| crystal | symmetry | functional | result | experiment |
|---|---|---|---|---|
| Li3AlGeO5 | Cm | HSE06 hybrid DFT | calculated direct gap Eg^dir 5.93 eV | - |
| Sr7Au3 | P63mc | DFT (PBE) | calculated Eg 0.00 eV | - |
| RbCoCl3 | P63/mmc | r2SCAN+U+rVV10 | maximum on-site magnetic moment 2.66 Bohr magnetons; μ_0M_s 0.00 T; E(lowest non-FM order) − E(FM) -10 meV per magnetic atom | ordered moment 3.19 μB (for Co, 1.5 K, neutron powder diffraction) |
| CuCr4VS8 | Cm | r2SCAN meta-GGA | atomic volume 17.0 A^3/atom | - |
| ordered Be3As1.5P0.5 | P42/nmc | r2SCAN+rVV10 | calculated direct gap Eg^dir 0.83 eV | - |
| CsAlF4 | I41/a | DD-r2SCANH with spin-orbit coupling | calculated Eg 13.17 eV | - |
| PbCu2O3 | Cmme | r2SCAN meta-GGA | formation energy per atom -0.90 eV/atom | - |
| NbMo3Tc3 | P-6m2 | r2SCAN+rVV10 | atomic volume 15.6 A^3/atom | - |